Q: What does PBE give for As2Sb2S3Te3 (C2/m)?
A: The formation energy is -0.08 eV/atom.

Task: estimate the LDA result for a neutral W vacancy in NbWSe4 (P-6m2) (24-atom cell, from the pure elements) (remark: doubtful: it includes the strain energy of another functional's geometry).
Answer: formation energy 4.52 eV

Task: estimate the PBEsol result for Al6 Ga1 (C2/m, No. 12).
Answer: shortest distance between two atoms 2.834 Å

Q: What does PBEsol give for Bi_{Sn} in kesterite Cu2NiSnSe4 (site fraction 1/4)?
A: The lattice constant a is 5.569 Å, the lattice constant c is 11.17 Å, the mean distance from the doped site to its 4 nearest neighbours is 2.746 Å and the change in volume per atom is 0.912 %.

Task: estimate the LDA result for a two-dimensional crystal of Bi1 Sb1 Se3 (C2/m, No. 12) (1 layer thick).
Answer: ionization energy 5.89 eV

Q: What does r2SCAN give for neutral Cd_{i} in Cd1 Sn2 Te3 (P-3m1, No. 164) (24-atom simulation cell)?
A: The largest shift of a host atom is 1.280 Å.

Task: estimate the HSE03 result for the (11-20) surface of ScInO3 (R3c) (8.1 Å film).
Answer: calculated band gap 3.23 eV

Q: What does PBEsol give for N1 Ta1 (10-10) (P-62m, No. 189) (16.5 Å slab)?
A: The density of states within about 0.2 eV of the Fermi level is 0.245 states/eV per atom.

Task: estimate the r2SCAN result for ordered Ge0.75Sn0.25 (11-20) (P3m1, No. 156) (hydrogen-terminated film, 4.2 Å thick).
Answer: electron affinity 2.68 eV

Q: What does PET-OMat-S (machine-learned potential) give for Nb_{Mo} (next to 4 Mo and 4 W) in Mo2 W1 (C2/m, No. 12) (site fraction 1/24)?
A: The substitution energy is -0.28 eV.

Task: estimate the HSE06@PBE result for Al4 F3 N3 (100) (C2, No. 5) (12.3 Å slab).
Answer: calculated band gap 2.83 eV

Task: estimate the mBJ result for In_{Ti} in cubic perovskite SrTiO3 (25% In doping).
Answer: largest spin moment on one atom 0.132 μB

Q: What does PBEsol give for a (111)-oriented film of Ag3 Mg1 (approximately 7 Å thick, with Pb on the outermost Mg sites) (remark: doubtful)?
A: The work function is 4.19 eV.

Q: What does r2SCAN give for Zn substituting for Li (site 1 of 3) in Li2MgSi (P-43m) (1 in 16)?
A: The lattice constant a is 6.335 Å, the mean distance from the doped site to its 8 nearest neighbours is 2.600 Å and the change in volume per atom is 0.237 %.

Q: What does LDA give for rhombohedral YOF (0001) (6.3 Å slab)?
A: The calculated smallest direct gap is 5.056 eV.
Experiment gives bulk YOF (R-3m) a band gap of 7.2 eV (powder).

Task: estimate the HSE06@PBE result for a sheet of Zn2PI (R3m) (1 layer).
Answer: calculated band gap 2.14 eV